Simulation summary

formula & space group & case & theory & remark & result & lab value \\
\hline
monoclinic Mg$_{2}$NiN$_{2}$ & C2/m, monoclinic & (001)-plane biaxial strain: +3% & r2SCAN meta-GGA & without LO-TO splitting & ω$_{max}$(Γ) 739 cm⁻¹ & - \\
MnGaGe & P4/nmm & -1.6% uniaxial strain along [100] & AM05 & - & D(E) averaged from about 0.2 eV below to about 0.2 eV above E$_{F}$ 0.690 states/eV per atom; spin polarization P close to the Fermi level -54.88 %; maximum spin magnetic moment on a single atom 1.725 μ_B; elastic strain energy 1.184 meV/atom; uniaxial stress σ (positive in tension) -1.762 GPa & unstrained MnGaGe (Cu2Sb type, P4/nmm): ordered moment 1.66 μB (for Mn, M(I) site) \\
rhombohedral NaSbS$_{2}$ & R3m, rhombohedral & - & PET-OMAD-S (machine-learned potential) & - & mean atomic volume 22.8 A^3/atom & NaSbS2 (P-1): volume 23.95 Å³/atom (diffraction) \\
tetragonal ScHfS & P4/nmm, tetragonal & - & DFT (PBEsol) & - & elastic stiffness constant C$_{33}$ 115.3 GPa; elastic stiffness constant C$_{44}$ 45.13 GPa; direction-averaged ω$_{p}$ 3.750 eV; ω$_{p}$ (basal plane) 4.489 eV; Drude ħω_p (c-axis component) 1.368 eV; product of resistivity and electron mean free path, averaged over directions 16.76 10⁻¹⁶ Ω m² & - \\
monoclinic SnTi$_{2}$S$_{2}$Se$_{4}$ & C2, monoclinic & - & HSE06+D3(BJ) & - & ΔE$_{f}$ -1.02 eV atom⁻¹ & - \\
tetragonal NiAu$_{3}$ & P4/mmm, tetragonal & - & r2SCAN meta-GGA & - & a 2.925 Å; unit-cell parameter c 7.354 Å; volumetric mass density 17.15 g cm⁻³; mean distance to the closest neighbouring atom 2.700 Å; shortest Au–neighbor distance in the first coordination shell 2.629 Å; longest Au–neighbour distance in the first coordination sphere 2.925 Å & - \\
trigonal ZrTiSn$_{2}$C$_{4}$ & P3m1, trigonal & - & optB86b-vdW & - & conduction-band effective mass 0.49 m0 & - \\
defect chalcopyrite ZnGa$_{2}$Te$_{4}$ & - & - & PET-OMAD-S (machine-learned potential) & - & mean atomic volume 29.5 A^3/atom & - \\
rhombohedral ordered PbS$_{0.4}$Se$_{0.6}$ & R-3m, rhombohedral & - & DFT (PBEsol) & - & modulus of rigidity (Hill average) 31.19 GPa; polycrystalline Young's modulus (Hill) 78.92 GPa; elastic stiffness constant C$_{11}$ 95.75 GPa; elastic stiffness constant C$_{12}$ 28.83 GPa; elastic stiffness constant C$_{13}$ 43.72 GPa & - \\
monoclinic ordered Sn$_{0.25}$Ge$_{0.75}$O & Pm, monoclinic & - & N12-SX & - & theoretical minimum vertical band gap 2.466 eV & - \\
Ca3AlGaAs4 & C2 & - & DFT (PBEsol) & - & longitudinal sound velocity v$_{l}$ (polycrystalline) 4.809 km s⁻¹; v$_{t}$ (polycrystal) 2.761 km s⁻¹; Debye characteristic temperature from elastic data 318.2 K & - \\
hexagonal Mo$_{4}$GaC$_{2}$As & P-6m2, hexagonal & - & DFT (PBEsol) & - & intrinsic resistivity at 300 K 43.5 μΩ-cm & - \\
tetragonal Ca$_{2}$InGaN$_{2}$ & P4mm, tetragonal & at 9 gigapascals & DFT-LDA & - & D(E) averaged from about 0.2 eV below to about 0.2 eV above E$_{F}$ 0.134 states/eV per atom & - \\
InCu$_4$Dy & F$\bar{4}$3m & - & HSE06 hybrid DFT & - & theoretical band gap 0.00 eV & - \\
Sn2SSeTe2 & P3m1 & - & r2SCAN+D3(BJ) & - & a 3.940 Å; unit-cell parameter c 12.50 Å; volumetric mass density 5.963 g cm⁻³; mean distance to the closest neighbouring atom 2.775 Å; shortest S–neighbor distance in the first coordination shell 2.674 Å; longest S–neighbour distance in the first coordination sphere 2.674 Å & - \\
rhombohedral Cs$_{5}$CuAs$_{2}$ & R-3m, rhombohedral & - & DFT (PBEsol) & - & mean atomic volume 37.0 A^3/atom & - \\